DFT results

We ran DFT (r2SCAN) on Sc4NiZn3 (space group P4/mmm) and found that its computed E_gap is 0.00 eV.
When SrTeS3 (space group P2_1/m) is calculated with r²SCAN+rVV10, the computed E_gap is 0.61 eV.
When La3Ag7Si4 (space group C2/m) is calculated with hybrid DFT (HSE06), the computed E_gap is 0.00 eV.
We ran hybrid DFT (HSE06) on BaAg2SiSe2S2 (space group C2) and found that its computed E_gap is 1.56 eV.
We ran hybrid DFT (HSE06) on BaAg3Se3 (space group P6_3/m) and found that its computed E_gap is 0.00 eV.
When Sc3InO2 (space group Pmmn) is calculated with hybrid DFT (HSE06), the computed E_gap is 0.00 eV.
We ran hybrid DFT (HSE06) on C14H12F12I2N2 (space group P-1) and found that its computed E_gap is 5.12 eV.
When TmHfF7 (space group P2_1) is calculated with hybrid DFT (HSE06) (remark: 4f levels left out), the computed E_gap is 9.18 eV.
We ran DFT (r2SCAN) on Mg2Pt2In (space group P4/mbm) and found that its computed E_gap is 0.00 eV.
When Rb2NaVSe4 (space group Fddd) is calculated with r²SCAN+rVV10, the computed E_gap is 1.47 eV.
We ran hybrid DFT (HSE06) on K2CrCl6 (space group Fm-3m) and found that its computed E_gap is 1.20 eV.
When YZnAsO (space group R-3m) is calculated with DFT (r2SCAN), the computed E_gap is 1.12 eV. In experiments on YZnAsO (P4/nmm), the band gap is 1.9 eV (optical).
We ran hybrid DFT (HSE06) on MnTcO4Cl (space group C2/m) and found that its computed E_gap is 2.36 eV.
When RbTa3O6(SeO3)2 (space group P-3m1) is calculated with DFT (r2SCAN), the computed E_gap is 3.17 eV.
We ran DFT (r2SCAN) on CsUO3F (space group P21/m) and found that its computed E_gap is 2.34 eV.
We ran hybrid DFT (HSE06) on SrGaAlSe4 (space group P4/nbm) and found that its computed E_gap is 2.76 eV.
We ran hybrid DFT (HSE06) on stibivanite-2O (VSb2O5) and found that its computed E_gap is 3.62 eV.
When V2Pd9Pt (space group P4/mmm) is calculated with DFT (r2SCAN), the computed E_gap is 0.00 eV.
We ran hybrid DFT (HSE06) on Sr4PaNp3N8 (space group R-3m) and found that its computed E_gap is 0.00 eV.
We ran hybrid DFT (HSE06) on PtAu2 (space group R-3m) and found that its computed E_gap is 0.00 eV.
We ran DFT (r2SCAN) on Y4Zn3Ga (space group R-3m) and found that its computed E_gap is 0.00 eV.
When ZnMnInS4 (space group Imma) is calculated with hybrid DFT (HSE06), the computed E_gap is 0.00 eV.
When Ag2CdCl4 (space group I-42m) is calculated with r²SCAN+rVV10, the computed E_gap is 2.15 eV.
When FePdBr6 (space group C2/m) is calculated with hybrid DFT (HSE06), the computed E_gap is 1.05 eV.